Relaxed structures from a DFT study of Cl on P's site in GaP (F-43m); neutral, Cl relaxed off the site

They can include metastable forms, forms that only their symmetry keeps from distorting, and reference structures, such as a clean host or a free molecule. Many lattices were held, and may come from another functional.

A supercell with the defect (1 Cl, 32 Ga and 31 P atoms), relaxed in r2SCAN:
64
Lattice="0 10.9335 0 -10.9335 0 0 0 0 10.9335" pbc="T T T"
Ga -2.74 2.729 0.014
Ga -8.207 8.148 0.005
Ga -8.617 2.965 0.415
P -1.378 4.145 1.316
P -6.745 9.463 1.35
Cl -9.568 0.414 1.365
P -4.101 1.357 1.365
P -6.823 4.145 1.414
P -9.567 6.798 1.365
P -4.101 6.769 1.365
P -1.457 9.463 1.381
Ga -10.521 2.965 2.319
Ga -2.671 0.059 2.744
Ga -5.464 2.729 2.719
Ga -2.73 5.431 2.741
Ga -10.93 8.148 2.728
Ga -8.133 5.53 2.802
Ga -5.375 8.164 2.751
Ga -7.975 10.583 2.96
P -1.171 1.479 3.902
P -6.838 1.355 4.095
P -9.519 4.145 4.11
P -4.092 4.068 4.106
P -1.375 6.81 4.106
P -4.056 9.6 4.094
P -6.775 6.88 4.158
P -9.583 9.463 4.188
Ga -0.012 0.059 5.402
Ga -2.653 2.683 5.384
Ga -8.216 2.729 5.472
Ga -5.449 5.436 5.487
Ga -0.01 5.431 5.461
Ga -2.732 8.201 5.463
Ga -5.448 10.925 5.488
Ga -8.184 8.165 5.56
P -9.567 1.358 6.832
P -4.101 1.387 6.832
P -6.827 4.068 6.841
P -1.375 4.068 6.823
P -9.568 6.769 6.832
P -4.101 6.835 6.832
P -1.363 9.6 6.788
P -6.838 9.6 6.877
Ga -0.02 8.165 8.106
Ga -10.922 2.729 8.195
Ga -8.195 5.431 8.205
Ga -2.755 5.436 8.18
Ga -5.472 8.201 8.203
Ga -2.756 10.925 8.179
Ga -8.192 0.059 8.264
Ga -5.551 2.682 8.282
P -1.426 6.88 9.507
P -9.552 9.463 9.476
P -1.363 1.355 9.57
P -9.616 4.145 9.555
P -4.11 4.068 9.558
P -6.827 6.81 9.558
P -4.145 9.6 9.57
P -7.031 1.479 9.762
Ga -0.229 10.583 10.707
Ga -5.533 0.059 10.923
Ga -5.474 5.431 10.926
Ga -0.071 5.53 10.865
Ga -2.829 8.164 10.916

A supercell with the defect (1 Cl, 108 Ga and 107 P atoms), relaxed in r2SCAN:
216
Lattice="0 16.4002 0 -16.4002 0 0 0 0 16.4002" pbc="T T T"
Ga -5.466 0.003 0
Ga -8.208 2.733 0.004
Ga -2.731 2.744 0.015
Ga -10.929 5.48 0.005
Ga -13.67 8.198 0.004
Ga -8.199 8.187 -0.001
Ga -13.67 13.616 0.003
Ga -8.216 13.688 -0.001
Ga -14.077 2.982 0.41
P -1.382 4.168 1.321
Cl -15.033 0.417 1.367
P -9.576 1.364 1.369
P -4.091 1.364 1.364
P -6.833 4.095 1.367
P -12.285 4.168 1.412
P -15.033 6.833 1.367
P -9.56 6.838 1.374
P -4.107 6.838 1.359
P -6.833 9.545 1.367
P -12.292 9.563 1.367
P -1.375 9.563 1.366
P -15.033 12.265 1.367
P -9.526 12.259 1.359
P -4.14 12.259 1.374
P -12.211 14.92 1.356
P -1.456 14.92 1.377
P -6.833 15.038 1.367
Ga -15.99 2.982 2.324
Ga -8.2 0.003 2.734
Ga -2.667 0.056 2.736
Ga -10.936 2.744 2.718
Ga -5.459 2.733 2.729
Ga -8.2 5.459 2.735
Ga -2.738 5.48 2.729
Ga -16.397 8.198 2.73
Ga -10.903 8.224 2.74
Ga -5.468 8.187 2.734
Ga -13.655 10.916 2.745
Ga -8.162 10.924 2.742
Ga -2.742 10.918 2.738
Ga -16.397 13.616 2.731
Ga -5.451 13.688 2.734
Ga -13.61 5.547 2.791
Ga -10.863 13.589 2.751
Ga -13.443 16.048 2.957
P -1.15 1.473 3.883
P -12.312 1.362 4.088
P -6.828 1.366 4.098
P -9.572 4.094 4.106
P -4.077 4.088 4.088
P -14.988 4.168 4.115
P -6.826 6.816 4.104
P -1.366 6.837 4.099
P -12.259 6.899 4.141
P -15.033 9.563 4.108
P -9.535 9.574 4.113
P -4.106 9.555 4.105
P -12.282 12.273 4.118
P -6.814 12.315 4.104
P -1.376 12.282 4.109
P -9.556 15.025 4.105
P -4.063 15.063 4.082
P -15.044 14.92 4.19
Ga -2.614 2.702 5.348
Ga -0.003 0.056 5.4
Ga -5.443 0.007 5.46
Ga -13.682 2.744 5.465
Ga -8.197 2.729 5.465
Ga -5.451 5.444 5.463
Ga -16.396 5.48 5.471
Ga -10.924 5.473 5.476
Ga -13.66 8.224 5.497
Ga -8.184 8.188 5.474
Ga -2.735 8.191 5.469
Ga -10.912 10.92 5.488
Ga -5.46 10.936 5.469
Ga -0.005 10.918 5.476
Ga -13.649 13.589 5.537
Ga -8.185 13.671 5.478
Ga -2.729 13.681 5.462
Ga -10.927 16.391 5.473
P -15.031 1.364 6.824
P -9.566 1.363 6.834
P -4.042 1.385 6.775
P -12.294 4.094 6.829
P -6.827 4.09 6.832
P -1.355 4.088 6.81
P -15.026 6.838 6.84
P -9.554 6.827 6.846
P -4.099 6.821 6.832
P -6.826 9.566 6.836
P -1.372 9.555 6.839
P -9.556 12.306 6.845
P -4.095 12.308 6.828
P -12.296 15.025 6.844
P -6.819 15.045 6.833
P -1.349 15.063 6.797
P -12.287 9.574 6.865
P -15.041 12.259 6.874
Ga -13.667 0.003 8.2
Ga -8.195 0 8.205
Ga -2.726 0.007 8.177
Ga -16.396 2.733 8.192
Ga -10.935 2.729 8.203
Ga -5.441 2.72 8.174
Ga -2.73 5.444 8.184
Ga -13.665 5.459 8.2
Ga -8.193 5.453 8.207
Ga -10.926 8.188 8.216
Ga -5.464 8.192 8.197
Ga -0.001 8.187 8.201
Ga -13.658 10.924 8.238
Ga -8.195 10.929 8.205
Ga -2.736 10.936 8.194
Ga -10.922 13.671 8.216
Ga -5.465 13.669 8.198
Ga -0.001 13.688 8.184
P -1.371 12.315 9.547
P -12.303 1.366 9.572
P -6.833 1.374 9.567
P -1.364 1.366 9.561
P -15.033 4.095 9.567
P -9.568 4.09 9.573
P -4.099 4.09 9.561
P -12.296 6.816 9.575
P -6.833 6.829 9.567
P -1.371 6.816 9.559
P -15.033 9.545 9.567
P -9.564 9.566 9.574
P -4.102 9.566 9.56
P -12.296 12.315 9.586
P -6.833 12.304 9.567
P -15.033 15.038 9.567
P -9.567 15.045 9.581
P -4.099 15.045 9.552
Ga -5.472 0 10.929
Ga 0 0.003 10.934
Ga -13.671 2.733 10.942
Ga -2.732 2.729 10.93
Ga -10.937 5.444 10.949
Ga -5.474 5.453 10.926
Ga -0.002 5.459 10.934
Ga -13.666 8.187 10.932
Ga -8.203 8.192 10.936
Ga -2.741 8.188 10.918
Ga -10.931 10.936 10.94
Ga -5.472 10.929 10.928
Ga -0.009 10.924 10.895
Ga -13.666 13.688 10.949
Ga -8.202 13.669 10.935
Ga -2.745 13.671 10.918
Ga -10.941 0.007 10.957
Ga -8.226 2.72 10.96
P -15.036 1.364 12.31
P -4.101 1.363 12.3
P -12.312 4.088 12.323
P -6.839 4.09 12.301
P -1.373 4.094 12.305
P -15.041 6.838 12.293
P -9.568 6.821 12.301
P -4.113 6.827 12.288
P -12.295 9.555 12.294
P -6.84 9.566 12.298
P -1.38 9.574 12.269
P -15.026 12.259 12.26
P -9.572 12.308 12.305
P -4.111 12.306 12.289
P -6.848 15.045 12.301
P -1.371 15.025 12.29
P -12.318 15.063 12.337
P -9.625 1.385 12.358
Ga -0.007 8.224 13.637
Ga -2.755 10.92 13.645
Ga -0.018 13.589 13.596
Ga -8.224 0.007 13.674
Ga -13.664 0.056 13.733
Ga -16.385 2.744 13.669
Ga -5.47 2.729 13.669
Ga -8.216 5.444 13.67
Ga -13.671 5.48 13.663
Ga -2.743 5.473 13.658
Ga -10.932 8.191 13.665
Ga -5.482 8.188 13.659
Ga -13.662 10.918 13.658
Ga -8.206 10.936 13.664
Ga -10.938 13.681 13.671
Ga -5.482 13.671 13.655
Ga -2.739 16.391 13.661
Ga -11.053 2.702 13.786
P -15.023 14.92 14.944
P -6.839 1.366 15.036
P -1.355 1.362 15.045
P -9.59 4.088 15.045
P -4.095 4.094 15.028
P -15.079 4.168 15.018
P -12.301 6.837 15.035
P -6.841 6.816 15.029
P -1.408 6.899 14.992
P -15.034 9.563 15.025
P -9.561 9.555 15.028
P -4.131 9.574 15.02
P -12.291 12.282 15.024
P -6.853 12.315 15.03
P -1.385 12.273 15.015
P -4.111 15.025 15.029
P -9.604 15.063 15.051
P -12.517 1.473 15.25
Ga -0.224 16.048 16.176
Ga -0.057 5.547 16.343
Ga -11 0.056 16.397
Ga -5.466 5.459 16.398
Ga -2.764 8.224 16.393
Ga -10.925 10.918 16.395
Ga -5.505 10.924 16.391
Ga -0.012 10.916 16.388
Ga -2.804 13.589 16.383

A supercell with the defect (1 Cl, 32 Ga and 31 P atoms), relaxed in HSE06 with r2SCAN's correction to the forces for the k-mesh:
64
Lattice="0 10.9251 0 -10.9251 0 0 0 0 10.9251" pbc="T T T"
Ga -2.738 2.725 0.013
Ga -8.201 8.141 0.006
Ga -8.612 2.971 0.416
P -1.379 4.141 1.315
P -6.741 9.456 1.347
Cl -9.563 0.411 1.367
P -4.098 1.355 1.365
P -6.817 4.141 1.414
P -9.56 6.79 1.364
P -4.098 6.764 1.364
P -1.455 9.456 1.381
Ga -10.512 2.971 2.316
Ga -2.668 0.059 2.743
Ga -5.459 2.725 2.718
Ga -2.728 5.428 2.739
Ga -10.921 8.142 2.725
Ga -5.372 8.159 2.749
Ga -8.127 5.525 2.8
Ga -7.97 10.576 2.956
P -1.17 1.48 3.899
P -6.832 1.352 4.093
P -9.511 4.142 4.108
P -4.089 4.064 4.103
P -1.374 6.805 4.103
P -4.053 9.592 4.092
P -6.77 6.874 4.154
P -9.577 9.456 4.184
Ga -0.013 0.059 5.398
Ga -2.651 2.679 5.38
Ga -8.209 2.725 5.468
Ga -5.444 5.432 5.482
Ga -0.01 5.428 5.458
Ga -2.729 8.194 5.459
Ga -5.443 10.916 5.484
Ga -8.178 8.159 5.555
P -9.56 1.355 6.827
P -4.098 1.387 6.827
P -6.821 4.064 6.836
P -1.374 4.064 6.818
P -9.56 6.764 6.827
P -4.098 6.829 6.827
P -1.362 9.592 6.782
P -6.834 9.592 6.872
Ga -0.019 8.159 8.101
Ga -10.914 2.725 8.188
Ga -8.187 5.428 8.198
Ga -2.752 5.432 8.174
Ga -5.468 8.194 8.197
Ga -2.755 10.916 8.172
Ga -8.183 0.06 8.259
Ga -5.547 2.68 8.276
P -9.61 4.141 9.546
P -1.425 6.874 9.5
P -9.543 9.455 9.47
P -1.364 1.352 9.561
P -4.106 4.064 9.551
P -6.822 6.804 9.551
P -4.143 9.592 9.563
P -7.026 1.481 9.756
Ga -0.227 10.576 10.699
Ga -5.529 0.06 10.913
Ga -5.469 5.427 10.916
Ga -0.07 5.525 10.856
Ga -2.826 8.159 10.907

A supercell with the defect (1 Cl, 32 Ga and 31 P atoms), relaxed in PBEsol with r2SCAN's correction to the forces for the k-mesh:
64
Lattice="0 10.9486 0 -10.9486 0 0 0 0 10.9486" pbc="T T T"
Ga -2.745 2.733 0.015
Ga -8.221 8.157 0.009
Ga -8.63 2.946 0.419
P -1.376 4.143 1.322
P -6.751 9.476 1.345
Cl -9.579 0.414 1.368
P -4.105 1.357 1.368
P -6.834 4.143 1.414
P -9.579 6.797 1.368
P -4.105 6.773 1.368
P -1.459 9.476 1.391
Ga -10.531 2.946 2.32
Ga -5.468 2.733 2.723
Ga -2.73 5.436 2.748
Ga -10.941 8.157 2.729
Ga -2.668 0.067 2.752
Ga -8.142 5.534 2.808
Ga -5.377 8.179 2.755
Ga -7.979 10.593 2.971
P -1.16 1.499 3.897
P -6.843 1.361 4.104
P -9.534 4.143 4.113
P -4.097 4.073 4.114
P -1.375 6.821 4.112
P -4.057 9.619 4.1
P -6.783 6.895 4.164
P -9.602 9.476 4.197
Ga -0.015 0.067 5.405
Ga -2.653 2.685 5.39
Ga -8.227 2.733 5.482
Ga -5.456 5.446 5.494
Ga -0.011 5.436 5.467
Ga -2.734 8.214 5.471
Ga -5.454 10.942 5.496
Ga -8.195 8.179 5.573
P -9.579 1.357 6.842
P -4.105 1.394 6.842
P -1.377 4.073 6.834
P -9.579 6.773 6.842
P -4.105 6.847 6.842
P -1.362 9.619 6.794
P -6.833 4.073 6.851
P -6.848 9.619 6.89
Ga -0.017 8.179 8.114
Ga -10.935 2.733 8.205
Ga -8.202 5.436 8.22
Ga -2.757 5.446 8.193
Ga -5.479 8.214 8.216
Ga -2.759 10.942 8.191
Ga -8.198 0.067 8.282
Ga -5.559 2.685 8.297
P -1.427 6.895 9.52
P -9.556 9.476 9.488
P -1.367 1.361 9.581
P -9.625 4.143 9.572
P -4.113 4.073 9.57
P -6.835 6.821 9.572
P -4.153 9.619 9.585
P -7.05 1.499 9.788
Ga -0.234 10.593 10.716
Ga -5.545 0.067 10.935
Ga -5.483 5.436 10.939
Ga -0.071 5.534 10.879
Ga -2.836 8.179 10.933
